Calculated properties

revPBE run on TiZrN2 [P4/mmm] finished: density of states N(E) averaged over approximately E_F ± 0.2 eV = 0.427 states/eV per atom, mean magnitude of the group velocity on the Fermi surface = 7.182 10⁵ m/s
DFT-PBEsol run on CuZr [Cmcm] finished: cell length a = 3.186 angstrom, b = 10.39 angstrom, lattice parameter c = 4.086 angstrom, density = 7.597 g cm⁻³, mean distance to the closest neighbouring atom = 2.619 angstrom, shortest Zr–neighbor distance in the first coordination shell = 2.726 angstrom; vs lab value: CuZr (amorphous, metallic glass): density 7.33 g/cm³
DFT-PBEsol run on La3Ta2N3O4 [I-4m2], -2.25% uniaxial strain along [110] finished: V/N = 13.8 Å^3/atom
GW (G0W0@PBE) run on luzonite AlGa3As4 [P-43m] finished: computed smallest valence-to-conduction band gap at the same k-point = 1.195 eV; vs lab value: Ga0.75Al0.25As (alloy, F-43m): band gap 1.81 eV (film, 300 K, direct, reflectivity)
DFT-PBEsol run on InGaAlSb3 [P3m1] (remark: doubtful) finished: isotropic shear modulus μ (Hill approximation) = 20.54 GPa, E_Hill = 54.01 GPa, C11 = 76.01 GPa, C12 = 43.28 GPa, C13 = 26.52 GPa, C33 = 92.66 GPa
DFT-PBE run on Hf4W2BN [P-3m1] finished: density of states N(E) averaged over approximately E_F ± 0.2 eV = 1.024 states/eV per atom
hybrid DFT (HSE06) run on Hf2SSe3 [P3m1] finished: computed band gap = 0.95 eV; vs lab value: Hf2SSe3 (alloy, P-3m1): band gap 1.35 eV (300 K, optical absorption edge)
HSE06@PBE run on Ba2ZnS3 [Pnma], biaxial ε_∥ = -0.5%, (001) plane finished: computed band gap = 3.00 eV; vs lab value: unstrained Ba2ZnS3 (Pnma): band gap 3.18 eV (powder, optical absorption spectrum)
MACE-MPA-0 (machine-learned potential) run on YSc2InN4 [P4/mmm] finished: ΔH_f = -1.27 eV atom⁻¹
MACE-MPA-0 (machine-learned potential) run on HfV3O8 [P-4m2] finished: V/N = 9.9 Å^3/atom
DFT-PBEsol run on BaSrTi2O6 [P4/mmm], biaxial ε_∥ = +3.6%, (110) plane finished: direction-averaged hole mass m_h (harmonic mean) = 1.168 m0, E(ε) − E(0) = 30.86 meV/atom, mean in-plane normal stress in the tension-positive convention = 10.73 GPa
hybrid DFT (HSE06) run on HfSiO4 [Pmma] finished: computed smallest valence-to-conduction band gap at the same k-point = 5.826 eV